Within PBE, BaSrZr2O6 (space group P4/mmm) (+2.25% shear strain between [100] and [001]) is found to have a mean electron effective mass of 0.48 m_e.

Within HSE06, Na2LiS3 (space group Amm2, no. 38) ((001)-plane biaxial strain: +2%, cell clamped out of plane) is found to have a calculated band gap of 1.69 eV.

BiScO3 (space group I4/mcm) was studied in PBEsol (remark: doubtful: it includes the strain energy of another functional's geometry), where its formation energy equals -2.41 eV/atom.

ordered SrHf0.5Zr0.5O3 (space group P4/mcc, no. 124) was studied in PBE, where its density equals 6.380 g/cm³, its mean distance to the nearest neighbour equals 2.201 Å, its lattice constant a equals 5.799 Å and its lattice constant c equals 8.372 Å.

NbCrCN (space group P3m1, no. 156) (biaxially strained by +2% in the (11-20) plane) was studied in WC, where its density of states within about 0.2 eV of the Fermi level equals 0.204 states/eV per atom.

Within HSE06, ordered In0.5Ga0.5S (space group P-6m2, no. 187) is found to have a calculated band gap of 1.91 eV.

Within PBE, B2 ZnY (space group Pm-3m, no. 221) is found to have a density of states within about 0.2 eV of the Fermi level of 1.144 states/eV per atom, a mean Fermi velocity of 2.996 10⁵ m/s, a shear modulus (Hill average) of 33.16 GPa, a Young's modulus (Hill average) of 84.15 GPa, an elastic constant C11 of 90.16 GPa and an elastic constant C12 of 46.01 GPa. In the lab, it shows a C11 of 99.7 GPa (single crystal, single-crystal measurement) and a C12 of 46.5 GPa (single crystal, single-crystal measurement).

Within PBEsol, ordered Sn0.25Ge0.5Si0.25O2 (space group Pmmm, no. 47) is found to have a formation energy of -1.93 eV/atom.